Crystal	Symmetry	Case	Functional	Remark	Result	observed
monoclinic Co8Ge	C2/m, monoclinic	(001) face	RPBE	-	RPBE ΔE_ads(*H) -0.26 eV	-
triclinic GdGa18B5N24	P1, triclinic	-	r²SCAN	the magnetic order is undecided	site magnetic moment (max.) 6.82 μ_B; magnetisation μ_0M 0.16 T; E(lowest non-FM order) − E(FM) 0.0 meV per magnetic atom	-
cubic LiNiCuSi	F-43m, cubic	-	r²SCAN	-	crystallographic density D_x 5.99 g/cm^3; signed distance to the hull of all other phases (positive above) 25 meV atom⁻¹; atomisation energy per atom 4.03 eV atom⁻¹; electronic density of states at the Fermi level N(E_F) 0.36 per eV per atom	-
monoclinic Ni3Ge2Si	P21/c, monoclinic	-	GGA-PBEsol	-	bulk modulus B 164 GPa	-
orthorhombic LaNiGe2	Cmcm, orthorhombic	-	r²SCAN	-	magnetic moment 0.0 μB/atom	-
trigonal Sc4Cu7Be	P-3m1, trigonal	-	r²SCAN	-	magnetic moment 0.0 μB/atom	-
orthorhombic Ca4Al6O12(O2)	Fmm2, orthorhombic	-	HSE	-	calculated band gap 5.0 eV	-
RbCu15ZnBe7Ge8Te32	P1	-	HSEsol	-	calculated band gap 0.6 eV	-
Hf2Bi	I4/mmm	(001) surface	r2SCAN+rVV10	-	surface energy γ 0.9 J m-2	-
tetragonal Pt27Cu5	P4/mmm, tetragonal	-	r²SCAN	-	formation energy from the elements -0.1 eV atom⁻¹	-
monoclinic Sc7In3S12	Cm, monoclinic	-	r2SCAN+rVV10	-	magnetic moment 0.0 μB/atom	-
tetragonal BeInAlSiP4	I-4, tetragonal	-	DD-r2SCANH with spin-orbit coupling	-	lowest direct band-to-band transition energy minus band gap in DD-r2SCANH 0.00 eV	-
rhombohedral TiWC2	R3m, rhombohedral	-	r²SCAN	-	bulk modulus B 326 GPa	-
monoclinic CsAsSe2	P21/c, monoclinic	-	r²SCAN	-	cell volume per atom 34 Å^3/atom	CsAsSe2 (Pbca): volume 34.04 Å³/atom (diffraction)
tetragonal Hf2Nb4Ge6Sb5Te	P4mm, tetragonal	-	r²SCAN	-	magnetic moment 0.0 μB/atom	-
trigonal K3MoO5	P-3m1, trigonal	-	r2SCAN+U	-	cell volume per atom 20 Å^3/atom	-
monoclinic Ti2TaAu2B4	P21/m, monoclinic	-	r²SCAN	-	G-modulus 107 GPa; Young's modulus 274 GPa	-
pyrite-type CdSe2	Pa-3	-	r2SCAN+rVV10	-	cell volume per atom 24 Å^3/atom	-
orthorhombic Sr3LaMnCrO8	Amm2, orthorhombic	-	r2SCAN+U	-	site magnetic moment (max.) 2.51 μ_B; magnetisation μ_0M 0.00 T; E(lowest non-FM order) − E(FM) -89 meV per magnetic atom	-
orthorhombic GdSBr	Pmmn, orthorhombic	-	r2SCAN+rVV10	-	G-modulus 16 GPa; Young's modulus 39 GPa	-
triclinic CsLi11TaSb3S16	P-1, triclinic	-	r2SCAN+rVV10	-	magnetic moment 0.0 μB/atom	-
KZn2Ta2F15	R-3c	-	r²SCAN	-	magnetic moment 0.0 μB/atom	-
orthorhombic CdIn3GeN5	C2221, orthorhombic	-	r²SCAN	-	formation energy from the elements -0.1 eV atom⁻¹	-
cubic ordered ZnTe0.125Se0.875	F-43m, cubic	-	r²SCAN	-	cell volume per atom 23 Å^3/atom	-
orthorhombic ZnBe2S3	Cmc21, orthorhombic	-	HSE	-	calculated band gap 4.7 eV	-
tetragonal Pr2Ru3Ge5	P4/mnc, tetragonal	-	the Hubbard-I limit (on PBEsol, with multiplets scaled to measurement)	-	f-ion valence in the Hubbard-I approximation 3; VB → f electron transfer energy in the Hubbard-I limit 2.7 eV	-
orthorhombic Y6ThSe8	Cmmm, orthorhombic	-	r²SCAN	-	crystallographic density D_x 6.07 g/cm^3; atomisation energy per atom 5.43 eV atom⁻¹; electronic density of states at the Fermi level N(E_F) 0.471 per eV per atom	-
TiSi39C40	Pm	(010) surface	RPBE	-	RPBE ΔE_ads(*C) 2.44 eV	-
ZnGeO3	C2/m	-	GGA-PBEsol	-	formation energy from the elements -1.6 eV atom⁻¹	-
Tc3As	C2/m	-	GGA-PBEsol	-	bulk modulus B 284 GPa	-
RbMo2O4	P-1	-	r²SCAN	-	bulk modulus B 97 GPa	-
Hf2N2Po	C2/c	-	HSE	-	cell volume per atom 19 Å^3/atom	-